Crystal & Space group & Case & Functional & Remark & Result & lab value \\
\hline
MoRu2 & C2/m & +3% uniaxial strain along [100] & AM05 & - & density of states within about 0.2 eV of the Fermi level 0.840 states/eV per atom; energy relative to the unstrained cell 16.19 meV/atom; uniaxial stress, positive in tension 12.03 GPa & - \\
Y2SnTe4 & P1 & P1 order & PBEsol & - & mean electron mass 0.59 m_e & - \\
CoAg2CuIn2 & P3m1 & - & LDA & doubtful: it includes the strain energy of another functional's geometry & energy of formation 0.2 eV/atom & - \\
NbMo3 & Immm, orthorhombic & - & r²SCAN & - & density of states within about 0.2 eV of the Fermi level 0.465 states/eV per atom & - \\
LaZrPd6 & P4/mmm, tetragonal & - & PBEsol & - & calculated band gap 0.0 eV & - \\
C2MgN2Se2 & P21/c & - & r2SCAN+D3(BJ) & - & hole mass (harmonic mean over directions) 1.371 m_e & - \\
PbTiAs2O8 & P-3, trigonal & - & MACE-MPA-0 (machine-learned potential) & - & volume 14 Å³/atom & - \\
AuAg4CuSn4 & Pm, monoclinic & +2% biaxial strain in the (001) plane & PBEsol & - & volume 21 Å³/atom & - \\
Zr4C2PSe & P-6m2 & - & MACE-MPA-0 (machine-learned potential) & - & elastic constant C44 108.7 GPa; Poisson's ratio (Hill average) 0.246; longitudinal speed of sound in a polycrystal 6.701 km/s; transverse speed of sound in a polycrystal 3.889 km/s; elastic Debye temperature 508.7 K & - \\
Pb4ZnSeTe4 & Cm, monoclinic & - & PET-MAD-S 1.6 (machine-learned potential) & without LO-TO splitting & top optical phonon 183 cm-1 & - \\
NiAs-type IrSn & P63/mmc, hexagonal & +1.5% biaxial strain in the (11-20) plane & r²SCAN & - & lattice constant a 4.021 Å; lattice constant c 5.727 Å; density 13.10 g/cm³; mean distance to the nearest neighbour 2.708 Å; shortest distance from Ir to its first shell of neighbours 2.708 Å; longest distance from Ir to its first shell of neighbours 2.864 Å & unstrained IrSn (NiAs type, P63/mmc): a = 3.988, c = 5.567 Å (298 K) \\
Mg2ZnSn3O6 & Cm, monoclinic & - & HSE06 & - & energy of formation -1.7 eV/atom & - \\
Ta2Fe3Ni4 & C2/m, monoclinic & on the lattice of V2Fe3Ni4 & PBEsol & - & density of states within about 0.2 eV of the Fermi level 1.114 states/eV per atom; spin polarisation near the Fermi level -21.85 %; largest spin moment on one atom 1.253 μB & - \\
V9O17 & P-1 & +1.5% biaxial strain in the (001) plane & r2SCAN+SOC & doubtful: the cells may differ in a second way, such as a distortion that only some of them made, so their differences needn't come from the stated change & density of states within about 0.4 eV of the Fermi level 0.405 states/eV per atom; largest spin moment on one atom 1.462 μB & - \\
Pb5S2SeTe2 & I4mm, tetragonal & +1% biaxial strain in the (110) plane & AK13 & - & calculated smallest direct gap 1.569 eV & - \\
In3Ga4P6As & Cm, monoclinic & - & LDA & doubtful: it includes the strain energy of another functional's geometry & energy of formation -0.3 eV/atom & - \\
VTiSe3Te & Pm & - & PBEsol+DMFT & - & largest lasting moment of a d shell in the paramagnet 1.116 μB; largest instantaneous moment of a d shell 2.074 μB; mass enhancement of the quasiparticles 1.944 & - \\
Ba3Fe2PbO9 & P-3m1, trigonal & - & SevenNet-l3i5 (machine-learned potential) & not the ground state & lowest optical phonon at the zone centre (negative if imaginary) -107.6 cm⁻¹ & - \\
Zr2S2TeSe & Pmc21 & - & rev-vdW-DF2 & - & energy of formation -1.4 eV/atom & - \\
Pt2S2SeTe & P1, triclinic & Cm order with 46% unlike pairs & mTASK & - & density of states within about 0.4 eV of the Fermi level 0.215 states/eV per atom & - \\
SrMgYTaO6 & F-43m, cubic & - & PBEsol & - & hole mass (harmonic mean over directions) 1.121 m_e & - \\
BiNS2Cl6 & Immm, orthorhombic & - & r2SCAN+D4 & - & hole mass (harmonic mean over directions) 1.658 m_e & - \\
AuAlO2 & Pna21, orthorhombic & - & TM & - & mean electron mass 1.02 m_e & - \\
Sr2MgPBi & P4/mmm & - & PET-MAD-S 1.6 (machine-learned potential) & without LO-TO splitting & top optical phonon 490 cm-1 & - \\
HgGeZn2Te4 & C2/m & - & N12 & doubtful: it includes the strain energy of another functional's geometry & energy of formation -0.1 eV/atom & - \\
Ru2IrO6 & P-3m1, trigonal & +1.6% biaxial strain in the (0001) plane & MACE-MPA-0 (machine-learned potential) & - & energy relative to the unstrained cell 5.461 meV/atom; mean in-plane stress, positive in tension 5.454 GPa & - \\
Ba4AsS3 & Pm-3m, cubic & +2.4% biaxial strain in the (111) plane & PBEsol & - & density of states within about 0.2 eV of the Fermi level 0.530 states/eV per atom; energy relative to the unstrained cell 6.913 meV/atom; mean in-plane stress, positive in tension 1.414 GPa & - \\
C14 TaCo2 & P63/mmc, hexagonal & - & EAM (force field) & - & volume 13 Å³/atom & TaCo2 (Fd-3m): volume 12.59 Å³/atom (diffraction) \\
YFeIn & C2/m, monoclinic & - & PET-OMat-S (machine-learned potential) & - & shear modulus (Hill average) 28.43 GPa; Young's modulus (Hill average) 74.63 GPa; Poisson's ratio (Hill average) 0.312; longitudinal speed of sound in a polycrystal 3.942 km/s; transverse speed of sound in a polycrystal 2.058 km/s; elastic Debye temperature 246.9 K & - \\
In6AsSb5 & Pmm2, orthorhombic & - & PET-OMAD-S (machine-learned potential) & - & energy of formation -0.1 eV/atom & - \\
gallium mononitride (GaN) & R3m, rhombohedral & - & r²SCAN & - & hole mass (harmonic mean over directions) 0.414 m_e & GaN (hexagonal, P63mc): hole mass 0.8 m_e (300 K) \\
Ge6SiC & P3m1, trigonal & -3.6% biaxial strain in the (0001) plane, other dimensions held & r²SCAN & - & mean distance to the nearest neighbour 2.218 Å; shortest distance from C to its first shell of neighbours 1.976 Å; longest distance from C to its first shell of neighbours 1.976 Å & - \\